Computed values

compound & symmetry & case & method & mean atomic volume [Å3/atom] & measured \\
\hline
orthorhombic lead zirconate & Amm2 & - & PET-OMAD-S+D3(BJ) (machine-learned potential) & 14 & volume 14.36 Å³/atom (diffraction) \\
tetragonal Cs2NaAuCl6 & I4/mmm & P = 6 GPa & SevenNet-0 (machine-learned potential) & 26 & - \\